Simulation summary

crystal; space group; system; method; remark; result; experimental value
monoclinic Sr3Cd2P4 (strontium cadmium phosphide); C2/m, monoclinic; (0 1 0) surface, t_film = 6.4 Å; r2SCAN meta-GGA; -; "avg. NN distance rNN 2.623 angstrom; vertical distance between the film's topmost and bottommost nuclei 5.006 angstrom"; -
orthorhombic ScInMnSe3 (scandium indium manganese selenide); Cmcm, orthorhombic; (1 1 0) surface, t_film = 7.4 Å; HISS; not the ground state; net spin moment 0.8 μ_B/atom; -
CsSnGaF6; P1; -; HSE12s; -; "calculated width of the largest electronic gap close to EF 5.644 eV; calculated energy separation between the highest filled and lowest empty states 5.644 eV"; -
ErTiGe; P4/nmm; -; r2SCAN meta-GGA; -; atomic volume 21 Å³ per atom; volume 20.07 Å³/atom (diffraction)
rhombohedral Ti-Ru-Pt-Al compound Ti2Ru4PtAl3; R3m, rhombohedral; (11-20) surface, t_film = 8.5 Å; DFT (PBEsol); -; γ_surf 2.6 J m-2; -
orthorhombic Rh-Cu compound RhCu5; Cmmm, orthorhombic; -; DFT (PBEsol); -; bulk elastic modulus 185 GPa; -
tetragonal Cs4K4Te3Se; I4mm, tetragonal; -; r2SCAN meta-GGA; -; bulk elastic modulus 14 GPa; -
In4Al4AsP5Sb2; P1; -; r2SCAN meta-GGA; -; atomic volume 25 Å³ per atom; -
monoclinic Rb2CN2; C2/m, monoclinic; silicon substituting for carbon (SiC), site fraction 1/7; MS0; -; "calculated width of the largest electronic gap close to EF 2.202 eV; calculated energy separation between the highest filled and lowest empty states 2.202 eV"; -
Ir2ZnGa; P4/mmm; (110) surface, 8.5 Å film; HISS; doubtful: it includes the strain energy of another functional's geometry; γ_surf 2.2 J m-2; -
L12 Fe3Ge; -; cadmium substituting for iron (CdFe), site fraction 1/24; r2SCAN meta-GGA; doubtful: it includes the strain energy of another functional's geometry; ΔE_sub 2.1 eV; -
monoclinic ZrTiV2Mo4N8; C2/m, monoclinic; -; HSE06 hybrid DFT; -; "mean density of states in a window of roughly ±0.4 eV centred on EF 0.330 states/eV per atom; energy of mixing ΔE_mix (reference states: ZrVMo2N4 and TiVMo2N4, both in space group P2/m) 7.127 meV/atom"; -
orthorhombic Ca-Nb-Ir-Pt compound Ca2Nb4Ir3Pt; Amm2, orthorhombic; -; DFT (PBEsol); -; "calculated density 9.969 g/cc; avg. NN distance rNN 2.721 angstrom; lattice parameter a 6.291 angstrom; unit-cell parameter b 6.284 angstrom; c lattice constant 10.31 angstrom; mean nearest-neighbour (NN) distance of iridium for a coordination number of 5 2.561 angstrom"; -
orthorhombic KAs (potassium arsenide); P2_12_12_1, orthorhombic; (0 0 1) surface, t_film = 17.3 Å; HISS; -; calculated direct band gap 1.475 eV; -
monoclinic La2AgF8 (lanthanum silver fluoride); C2/m, monoclinic; -; r2SCAN meta-GGA; -; separation of the closest pair of atoms 2.092 angstrom; -
Sr3AsSb; Pmmn; (100) surface, 7.1 Å film; HSEsol; -; calculated VBM–CBM gap 0.5 eV; -
CaHfO3; R-3; (11-20) surface, 8.3 Å film; HISS; -; calculated direct band gap 6.032 eV; -
trigonal Te; P3_121, trigonal; -; HSE06 hybrid DFT; -; "calculated width of the largest electronic gap close to EF 0.852 eV; calculated energy separation between the highest filled and lowest empty states 0.852 eV"; band gap 0.33 eV (0 K)
orthorhombic Sc-Co-Rh-Sn compound Sc2Co3RhSn2; Fmmm, orthorhombic; -; r2SCAN meta-GGA; -; "Poisson's ratio (Voigt–Reuss–Hill average) 0.274; longitudinal wave velocity of the polycrystalline aggregate 5.396 km s⁻¹; transverse acoustic velocity vT in polycrystalline form 3.011 km s⁻¹; Debye temperature from elastic constants 400.3 K"; -
tetragonal MgCu2SnTe4 (magnesium copper tin telluride); P-42m, tetragonal; neutral tin vacancy defect (VSn), 32-atom host supercell, chemical potentials taken from the elemental phases; BEEF-vdW; doubtful: it includes the strain energy of another functional's geometry; defect formation enthalpy ΔHf 1.9 eV; -
monoclinic NbMoWPt2Si6; Cm, monoclinic; -; HSE12s; -; atomic volume 14 Å³ per atom; -
cubic Co-Ga-Ni compound Co8Ga7Ni; Fd-3m, cubic; distant dopant pair; PBEsol+DMFT; -; "max. long-lived d moment (PM state) 0.252 μ_B; highest instantaneous on-site magnetic moment of the d electrons 1.408 μ_B"; -
Fe-Pd-Ni compound Fe4Pd4Ni5; -; (100)-cut slab, thickness: approx. 9 Å, indexing: ordered cell, substitution: Co for outermost Fe; HISS; doubtful: the cells may be in different spin or electronic states, so their differences needn't come from the stated change; E_vac − EF 4.4 eV; -
orthorhombic AgHg2BS4; Pmn2_1, orthorhombic; -; rMS-RPBEl; -; "calculated width of the largest electronic gap close to EF 0.880 eV; calculated energy separation between the highest filled and lowest empty states 0.880 eV"; -
tetragonal Ba-Rh-Al compound BaRhAl6; P4/mmm, tetragonal; thallium substituting for aluminum (TlAl) (next to 5 Al), site fraction 1/24; r2SCAN meta-GGA; -; ΔE_sub 0.1 eV; -
tetragonal Co2B (cobalt boride); I4/mcm, tetragonal; -; BEEF-vdW; -; "mean density of states in a window of roughly ±0.4 eV centred on EF 1.021 states/eV per atom; spin polarization around the Fermi energy -51.45 %; maximum spin magnetic moment on a single atom 1.020 μ_B"; ordered moment 0.764 μB (for Co, saturation magnetization)
orthorhombic Cu2SiSe2S; Cmc2_1, orthorhombic; -; PET-OMAD-S (machine-learned potential); -; atomic volume 19 Å³ per atom; -
gamma-brass Ag9In4; -; -; DFT-LDA; -; mean density of states in a window of roughly ±0.4 eV centred on EF 0.229 states/eV per atom; -
Sn3GeS4Se4; -; neutral selenium vacancy defect (VSe) (site 1 of 4) in a sheet, simulation box of 36 atoms; SCAN+rVV10; -; ionization potential (IP) 5.9 eV; -
monoclinic Ta2GeO6; Cc, monoclinic; -; DFT (PBEsol); -; "calculated width of the largest electronic gap close to EF 2.364 eV; calculated energy separation between the highest filled and lowest empty states 2.364 eV"; -
NbNi3; R-3m; -; r²SCAN+rVV10; -; E_f -0.2 eV atom⁻¹; NbNi3 (Pmmn): formation enthalpy -127.2 kJ/mol, or -0.3296 eV/atom (powder, calorimetry)
orthorhombic ScZnVO4 (scandium zinc vanadium oxide); Imma, orthorhombic; nitrogen substituting for oxygen (N_O) (next to 2 Sc, 1 V and 1 Zn), site fraction 1/16; r2SCAN meta-GGA; -; "lattice parameter a 5.937 angstrom; unit-cell parameter b 6.145 angstrom; c lattice constant 8.581 angstrom; doped-site bond distance d_avg, averaged over the 4 nearest neighbours 2.020 angstrom; volume change per atom 0.448 %"; -